Computed values

Calculations on ZrAg2 (I4/mmm) with r²SCAN (remark: doubtful: it includes the strain energy of another functional's geometry) yield an energy of formation of -0.05 eV per atom.

With r²SCAN, we obtain for NaHF2 (R-3m) an energy of formation of -2.39 eV per atom. Experimentally, it has a formation enthalpy of -920.5 kJ/mol (298.15 K, evaluated thermochemical table).

Calculations on OsHgSr2O6 (Fm-3m) with MACE-MPA-0 (machine-learned potential) yield an energy of formation of -1.68 eV per atom.

With SevenNet-0 (machine-learned potential), we obtain for Ni2Cu2N (P4/mmm) an energy of formation of 0.26 eV per atom.

With MACE-MPA-0 (machine-learned potential), we obtain for ZrHf2SiSe8 (Cm) an energy of formation of -0.90 eV per atom.

Calculations on LiAgAuSn (F-43m) with LDA yield an energy of formation of -0.33 eV per atom.

With optB88-vdW, we obtain for HfPdAl (F-43m) an energy of formation of -0.54 eV per atom.

With r²SCAN+rVV10, we obtain for Cs2TeCl3Br3 (R3m) (remark: doubtful: it includes the strain energy of another functional's geometry) an energy of formation of -1.52 eV per atom.